First-principles data

PtNi4Cu5 in P4/mmm by MACE-MPA-0 (machine-learned potential) -> c44 120.4 GPa, polycrystalline Poisson's ratio ν (Hill average) 0.375
TiFePt3Ni3 in P-4m2 by EAM (force field) -> c44 92.75 GPa, polycrystalline Poisson's ratio ν (Hill average) 0.375, vL (polycrystal) 4.361 km/s, vt (polycrystal) 1.952 km/s, elastic Debye temperature θD 279.2 K
ordered PbS0.5Se0.5 in R-3m by MACE-MPA-0 (machine-learned potential) -> c44 33.22 GPa, polycrystalline Poisson's ratio ν (Hill average) 0.290, vL (polycrystal) 3.173 km/s, vt (polycrystal) 1.726 km/s, elastic Debye temperature θD 187.2 K
Ti in Fm-3m by TPSS -> c44 63.28 GPa
FeSb3 in Im-3 by PBEsol -> c44 36.01 GPa, largest on-site spin moment 0.897 μB, polycrystalline Poisson's ratio ν (Hill average) 0.277, vL (polycrystal) 4.532 km/s, vt (polycrystal) 2.516 km/s, elastic Debye temperature θD 292.8 K; vs observed: FeSb3 (skutterudite, Im-3): Debye temperature = 245 K (film, from elastic constants, nuclear inelastic scattering)
LiGaC in P63/mmc by MACE-MPA-0 (machine-learned potential) -> c44 11.72 GPa, polycrystalline Poisson's ratio ν (Hill average) 0.372, vL (polycrystal) 5.243 km/s, vt (polycrystal) 2.370 km/s, elastic Debye temperature θD 339.4 K
Sr2TiPbO6 in P4/mmm by PBE -> c44 65.47 GPa
TaAl5 in P-3m1 by PET-MAD-S 1.6 (machine-learned potential) -> c44 15.05 GPa, polycrystalline Poisson's ratio ν (Hill average) 0.386, vL (polycrystal) 5.324 km/s, vt (polycrystal) 2.293 km/s, elastic Debye temperature θD 303.8 K
In3P2As in I-4m2 by PET-OMAD-S (machine-learned potential) -> c44 39.21 GPa, polycrystalline Poisson's ratio ν (Hill average) 0.295, Vickers hardness predicted by an empirical model 4.397 GPa, vL (polycrystal) 4.451 km/s, vt (polycrystal) 2.399 km/s, elastic Debye temperature θD 268.0 K
NaLaTi2O6 in P4/mmm by MACE-MPA-0 (machine-learned potential) -> c44 86.47 GPa, polycrystalline Poisson's ratio ν (Hill average) 0.284, vL (polycrystal) 8.029 km/s, vt (polycrystal) 4.411 km/s, elastic Debye temperature θD 640.1 K
CuAu-ordered InGaP2 in P-4m2 by SevenNet-l3i5 (machine-learned potential) -> c44 44.80 GPa, polycrystalline Poisson's ratio ν (Hill average) 0.248, Vickers hardness predicted by an empirical model 5.714 GPa, vL (polycrystal) 5.098 km/s, vt (polycrystal) 2.950 km/s, elastic Debye temperature θD 340.2 K
NiAl in P4/mmm, on the lattice of TiAl by SevenNet-0 (machine-learned potential) -> c44 2.16 GPa, polycrystalline Poisson's ratio ν (Hill average) -0.336; vs observed: unstrained NiAl (Pm-3m): Poisson's ratio = 0.313 (polycrystal, 295 K)
Ga2NAs in P-4m2 by PBEsol -> c44 68.74 GPa
CaMn2PAs in I4mm by MACE-MPA-0 (machine-learned potential) (remark: doubtful: it relaxed to a cell whose proportions differ from the given one's by over 8%) -> c44 29.98 GPa, polycrystalline Poisson's ratio ν (Hill average) 0.283, vL (polycrystal) 4.571 km/s, vt (polycrystal) 2.516 km/s, elastic Debye temperature θD 326.1 K
Al3P2Sb in P3m1 by LDA -> c44 33.40 GPa, polycrystalline Poisson's ratio ν (Hill average) 0.276, Vickers hardness predicted by an empirical model 5.926 GPa, vL (polycrystal) 6.278 km/s, vt (polycrystal) 3.494 km/s, elastic Debye temperature θD 408.6 K
TaP in P-6m2 by PET-OMAD-S (machine-learned potential) -> c44 191.0 GPa